Formula & Space group & Case & Theory & Remark & Result & measured \\
\hline
CsRbK2Zn2O4 & Amm2 & - & AM05 & doubtful & hole mass (harmonic mean over directions) 1.625 m_e & - \\
AlB4N5 & I-4m2 & +1% uniaxial strain along [110] & r²SCAN & - & calculated smallest direct gap 4.215 eV & - \\
Mn3CoB2 & Fmm2 & - & r2SCAN+rVV10 & - & volume 9 Å³ per atom & - \\
WBa2O5 & No. 62 & uniaxially strained by +2% along [001] & r²SCAN & - & static dielectric constant 75 & - \\
Al3B2As5 & Imm2 & -3% biaxial strain in the (100) plane & PET-MAD-S 1.6+D3(BJ) (machine-learned potential) & - & energy relative to the unstrained cell 24.23 meV/atom; mean in-plane stress, positive in tension -7.162 GPa & - \\
4H-gallium(II) selenide & - & uniaxially strained by -2% along [11-20] & rVV10 & - & calculated band gap 0.5 eV & GaSe (P63mc): band gap 2.3 eV (film, 3 layers, 77 K, scanning tunnelling spectroscopy) \\
ZrTaZn & Imma & on the lattice of ZrTaAl & r2SCAN+SOC & - & density of states within about 0.2 eV of the Fermi level 0.992 states/eV per atom & - \\
Ag2MgSiTe4 & No. 82 & - & HSE06 & - & formation energy -0.4 eV per atom & - \\
ScIrGa2 & Cmcm & at 4.5 GPa & HISS & - & lowest optical phonon at the zone centre (negative if imaginary) 69.09 cm⁻¹ & - \\
Sr4PN3 & No. 8 & - & r²SCAN & - & formation energy -0.7 eV per atom & - \\
ordered GaP0.25As0.75 & No. 25 & - & r²SCAN & - & calculated band gap 1.3 eV & GaP0.25As0.75 (alloy, F-43m): band gap 1.72 eV (film, photoluminescence) \\
Al3NAs2 & No. 156 & - & r²SCAN & without LO-TO splitting & highest zone-center phonon 729 cm⁻¹ & - \\
HgTi & No. 51 & - & r²SCAN & without LO-TO splitting & highest zone-center phonon 231 cm⁻¹ & - \\
CuAl3As2S2 & P-4m2 & - & GGA-PBEsol & - & elastic Debye temperature 384.8 K & - \\
InAuCu2 & No. 123 & - & PET-OMat-S (machine-learned potential) & - & elastic constant C44 48.56 GPa; Poisson's ratio (Hill average) 0.375; longitudinal speed of sound in a polycrystal 3.579 km/s; transverse speed of sound in a polycrystal 1.598 km/s; elastic Debye temperature 214.0 K & - \\
Co3Fe2Mn & No. 123 & +2.4% equibiaxial strain in (110) & HSE06 & - & volume 12 Å³ per atom & - \\
Hf2In2O7 & No. 12 & lattice fixed to that of Sc2Hf2O7 & HSE06 & - & mean distance to the nearest neighbour 1.965 Å; mean distance from the In site to its 6 nearest neighbours 2.184 Å & - \\
Pt2TiSc & No. 51 & - & GGA-PBEsol & - & volume 16 Å³ per atom & - \\
Sn2HfSe6 & No. 164 & - & r2SCAN+D3(BJ) & - & volume 26 Å³ per atom & - \\
cadmium selenide & No. 225 & at 1 GPa & HSE06 & - & volume 23 Å³ per atom & CdSe (P63mc) at ambient pressure: volume 28.05 Å³/atom (diffraction) \\
ordered In0.5Ga0.25Al0.25N & No. 156 & - & BEEF-vdW & - & volume 14 Å³ per atom & - \\
Ni2RhLu3 & No. 123 & lattice fixed to that of Sc3RhNi2 & HSE12s & - & density of states within about 0.2 eV of the Fermi level 0.412 states/eV per atom & - \\
MgCd3S2Se2 & R3m & -2% biaxial strain in the (0001) plane & HSE06 & - & calculated band gap 0.8 eV & - \\
CaSn4Se3S2 & Cm & - & r²SCAN & - & density 5.128 g/cm³; mean distance to the nearest neighbour 2.823 Å; lattice constant a 13.29 Å; lattice constant b 5.930 Å; lattice constant c 9.432 Å; β of the conventional cell 134.7 ° & - \\
ordered Cs0.5Rb1.5Te & No. 115 & - & LDA & - & hole mass (harmonic mean over directions) 1.676 m_e & - \\
GaIrHfMg & No. 216 & - & HSE06 & - & lattice constant a 6.372 Å; density 11.93 g/cm³; mean distance to the nearest neighbour 2.759 Å; mean distance from Hf to its 8 nearest neighbours 2.759 Å & - \\
Ag2RhTi & No. 139 & at 4.5 GPa & PET-OMat-S (machine-learned potential) & - & volume 16 Å³ per atom & - \\
ordered Mg0.125Cd0.875S0.125Se0.875 & No. 156 & (0001)-plane biaxial strain: -1.5%, cell clamped out of plane & HSE06 & - & calculated band gap 1.7 eV & - \\
O1-nickel dioxide & - & under +1.5% shear between [11-20] and [0001] & r²SCAN & - & calculated smallest direct gap 1.458 eV & - \\
GaBP2 & No. 115 & - & WC & - & elastic Debye temperature 607.2 K & - \\
Cd4Mg2S3Se3 & No. 156 & +1% equibiaxial strain in (0001) & PET-MAD-S 1.6 (machine-learned potential) & - & volume 26 Å³ per atom & - \\
L12 Ni3Au & - & - & AM05 & - & calculated band gap 0.0 eV & - \\